First-principles data

ordered ZrS0.5Se0.5Te [P3m1] (uniaxially strained by +1.6% along [11-20], zero transverse strain) was studied in HSE06+D3(BJ), where its theoretical band gap equals 0.00 eV.

Within r²SCAN, TiRu7 [Fm-3m] (remark: doubtful) is found to have a density of states within about 0.2 eV of the Fermi level of 1.053 states/eV per atom.

Within BEEF-vdW, IrCoNb2Zr2Si4 [C222] is found to have a volume of 16.4 Å³ per atom.

Within MACE-MPA-0 (machine-learned potential), HfCdCu2Se2Te2 [Fmm2] is found to have a shear modulus (Hill average) of 11.06 GPa, a Young's modulus (Hill average) of 30.53 GPa, a Poisson's ratio (Hill average) of 0.380, a longitudinal speed of sound in a polycrystal of 3.046 km/s, a transverse speed of sound in a polycrystal of 1.339 km/s and an elastic Debye temperature of 148.3 K.

Within HSE06, ordered Mg0.5Hg0.5Se0.25Te0.75 [P-4m2] is found to have a formation energy of -0.66 eV per atom.

Within HSE06, Zr2RhNiCu2Al2 [P-4m2] is found to have a theoretical band gap of 0.00 eV.

HgBa3N2O [P4/mmm] was studied in SevenNet-0 (machine-learned potential), where its volume equals 24.5 Å³ per atom.

Ta2WMo [Fm-3m] was studied in EAM (force field) (remark: without LO-TO splitting), where its highest zone-center phonon equals 213 cm⁻¹.

RhCu [P4/mmm] was studied in r2SCAN+SOC, where its magnetic moment equals 0.49 μB per atom.

ordered In0.75Al0.25P0.5As0.5 [Cmm2] was studied in LDA, where its volume equals 24.8 Å³ per atom.

aluminum chloride (AlCl3) [R-3c] was studied in SCAN, where its theoretical band gap equals 4.07 eV.

Within PBEsol, K2MgGeSeS3 [Cm] is found to have a longitudinal speed of sound in a polycrystal of 3.915 km/s, a transverse speed of sound in a polycrystal of 2.218 km/s and an elastic Debye temperature of 254.5 K.

In experiments on unstrained SiS2 (bulk chain structure of edge-sharing tetrahedra, Ibam), the highest zone-centre phonon is 630 cm⁻¹ (Raman). Within HSE06+D3, CdI2-type SiS2 [P-3m1] (-1% uniaxial strain along [11-20]) (remark: without LO-TO splitting) is found to have a highest zone-center phonon of 600 cm⁻¹.

Experimentally, unstrained V2B3 (Cmcm) has a volume of 8.41 Å³/atom (diffraction). vanadium boride (V2B3) [Cmcm] (biaxially strained by +1% in the (001) plane) was studied in r²SCAN, where its volume equals 8.4 Å³ per atom.

Within PBEsol, ordered Sn0.25Si0.375Ge0.375 [Pm] is found to have a lowest optical phonon at the zone centre (negative if imaginary) of 41.18 cm⁻¹.

BaNaTeF [P4/nmm] was studied in r²SCAN (remark: without LO-TO splitting), where its highest zone-center phonon equals 263 cm⁻¹.

Measurements on unstrained W (Pm-3n) find a volume of 16.42 Å³/atom (diffraction). Within BEEF-vdW, β-W (+1% axial strain in the [110] direction) is found to have a volume of 16.5 Å³ per atom.

intermetallic WPd4 [R-3m] was studied in HSE06, where its density of states within about 0.2 eV of the Fermi level equals 0.747 states/eV per atom.

Within PET-OMat-S (machine-learned potential), intermetallic Cu2Al3 [I4/mmm] is found to have a lowest optical phonon at the zone centre (negative if imaginary) of 69.61 cm⁻¹.

NbTaSrBaO7 [P1] was studied in r²SCAN, where its volume equals 19.0 Å³ per atom.

Within PET-OMat-S (machine-learned potential), BeCd3S4 [P-43m] is found to have an energy of mixing from CdS and BeS in the F-43m structure of 52.23 meV/atom.

Within MGGAC, ordered ZnS0.25Se0.75 [I-42m] (-1% axial strain in the [001] direction) is found to have a theoretical smallest direct gap of 2.791 eV.

Within optPBE-vdW, ordered In0.5Ga1.5S2Te [Cm] (remark: doubtful) is found to have a hole mass (harmonic mean over directions) of 1.078 m_e.

Within PBEsol0, AgBO2 [C2/c] is found to have a theoretical smallest direct gap of 3.937 eV.